Calculated properties

Formula, Space group, System, Theory, Remark, Result, expt.
RuCoNi2, No. 9, -2.4% uniaxial strain along [100], SevenNet-l3i5 (machine-learned potential), -, average volume per atom 11.4 Å³/atom, -
wurtzite InN, P63mc, +1% biaxial strain in the (0001) plane, GGA-PBEsol, -, average volume per atom 15.7 Å³/atom, unstrained InN (P63mc): volume = 15.39 Å³/atom (diffraction)
BiVO4, P4/nbm, +0.8% uniaxial strain along [100], GGA-PBEsol, -, unit-cell parameter c 4.784 Å; mass per unit volume 7.168 g/cm^3; average nearest-neighbor distance 1.849 Å; shortest Bi–neighbor distance in the first coordination shell 2.437 Å; largest Bi–ligand distance in the first coordination shell 2.457 Å; mean lateral strain ε_lat -0.255 %, "unstrained BiVO4 (pucherite, Pbcn): density = 6.57 g/cm³"
ScB7N8, No. 8, -, DFT-LDA, -, computed band gap 0.95 eV, -
SrGa2Se4, No. 66, +1.2% biaxial strain in the (010) plane, GGA-PBEsol, -, computed minimum direct band gap 1.875 eV, -
monoclinic Nb6C5, No. 12, -1.2% biaxial strain in the (001) plane, optB88-vdW, -, electronic density of states near the Fermi level (within about 0.4 eV) 0.333 states/eV per atom, -
AuSbSSe, No. 38, at 1 GPa, GGA-PBEsol, -, average volume per atom 21.1 Å³/atom, -
BaSrZr2O6, P4/mmm, -, GGA-PBE, -, mass per unit volume 5.620 g/cm^3; average nearest-neighbor distance 2.267 Å; unit cell dimension a 4.205 Å; unit-cell parameter c 8.410 Å; Zr-site bond distance averaged over the first neighbor shell 2.100 Å, -
ordered Hg0.125Zn0.875Se0.125Te0.875, No. 6, +2% uniaxial strain along [001], r2SCAN meta-GGA, -, largest Te–ligand distance in the first coordination shell 2.797 Å; mean lateral strain ε_lat -0.456 %, -
ordered Cd0.75Hg0.25Se0.5Te0.5, No. 25, "-3% biaxial strain in the (001) plane, other dimensions held", GGA-PBE, -, total energy per atom referenced to zero strain 17.07 meV atom⁻¹; mean in-plane stress (negative in compression) -2.920 GPa, -
cubic perovskite BaSnO3, -, -, PW91, -, average volume per atom 14.7 Å³/atom, volume = 13.87 Å³/atom (diffraction)
HgCuBr2, No. 115, -, PBE+D4, -, lowest optical phonon frequency at Γ (imaginary shown as negative) -73.67 1/cm, -
As2P5I3, Cm, at 2 GPa, DFT-LDA, -, average volume per atom 23.0 Å³/atom, -
InS, No. 12, -, PBE+D3(BJ), -, harmonic average of the effective mass of holes over crystal directions 0.317 m_0, -
ZnO, No. 194, -, GW (G₀W₀@PBE), -, computed minimum direct band gap 1.757 eV, "ZnO (wurtzite, P63mc): band gap = 3.2 eV"
VNiI2F, No. 12, -, GGA-PBEsol, -, electronic density of states near the Fermi level (within about 0.4 eV) 0.746 states/eV per atom; largest on-site spin moment 1.809 μ_B, -
ordered Na0.5Li0.5MgF3, No. 38, +1% biaxial strain in the (100) plane, PET-OMat-S (machine-learned potential), -, total energy per atom referenced to zero strain 0.809 meV atom⁻¹; mean in-plane stress (negative in compression) 1.148 GPa, -
wurtzite GaAs, -, on the lattice of AlAs, MACE-MPA-0 (machine-learned potential), without LO-TO splitting, highest optical phonon frequency at Γ 248 1/cm, "GaAs (P63mc): highest zone-centre phonon = 267 cm⁻¹ (nanostructure, Raman scattering at room temperature)"
ordered MnSe0.5Te0.5, No. 187, -3.6% uniaxial strain along [0001], GGA-PBE, -, average Fermi velocity 3.067 10⁵ m/s; largest on-site spin moment 3.763 μ_B, -
TaNbO5, No. 31, +0.5% uniaxial strain along [010], DFT-LDA, -, largest Nb–ligand distance in the first coordination shell 2.193 Å; mean lateral strain ε_lat -0.096 %, -
CoPtB2, No. 38, on the lattice of CoNiB2, GGA-PBE, -, average nearest-neighbor distance 1.911 Å; mean bond length between the Pt site and its 7 nearest neighbours 2.163 Å, -
CoFe, No. 166, -, GGA-PBEsol, doubtful, net magnetic moment μ 2.05 μ_B/atom, CoFe (Pm-3m): saturation moment per atom = 2.42 μB (ordered alloy)
Ga2PBi, R3m, -, r2SCAN meta-GGA, -, electronic density of states near the Fermi level (within about 0.2 eV) 0.138 states/eV per atom, -
beta-pyrochlore RbOs2O6, -, -0.75% biaxial strain in the (001) plane, GGA-PBEsol, -, electronic density of states near the Fermi level (within about 0.4 eV) 0.606 states/eV per atom; total energy per atom referenced to zero strain 1.445 meV atom⁻¹; mean in-plane stress (negative in compression) -1.883 GPa, -